Calculated properties

Task: estimate the r2SCANh result for Mg$_{3}$ZnSi$_{3}$As$_{6}$Se in R3.
Answer: ΔH$_{f}$ -0.52 eV per atom

Q: What does r2SCAN give for CeN in P63mc?
A: The cell volume per atom is 19.7 A^3/atom.
Experimentally, CeN (Fm-3m) has a volume of 15.73 Å³/atom (diffraction).

Task: estimate the HSE06 result for MgInAl$_{2}$As$_{3}$Se in Pmm2.
Answer: theoretical smallest direct gap 1.80 eV, bandgap calculated with spin–orbit coupling (SOC) 1.71 eV, mass density 4.11 g/cm3 and energy relative to competing phases 75 meV atom⁻¹

Q: What does Boltzmann equation in r2SCAN give for K2CuAl3Te6 in C2/c (temperature: 300)?
A: The average κ$_{L}$ at room temperature (BTE, r2SCAN) is 0.34 W m⁻¹ K⁻¹, the 300 K lattice thermal conductivity (LTC) in the lowest-κ direction from r2SCAN Boltzmann transport calculations is 0.21 W m⁻¹ K⁻¹, the highest-to-lowest directional ratio of lattice thermal conductivity κ$_{l}$ at room temperature obtained by solving the BTE with r2SCAN force constants is 2.07, the r2SCAN average phonon linewidth-to-frequency ratio at room temperature is 7.2 % and the r2SCAN coherence fraction κ$_{C}$/(κ$_{P}$ + κ$_{C}$) at room temperature is 54 %.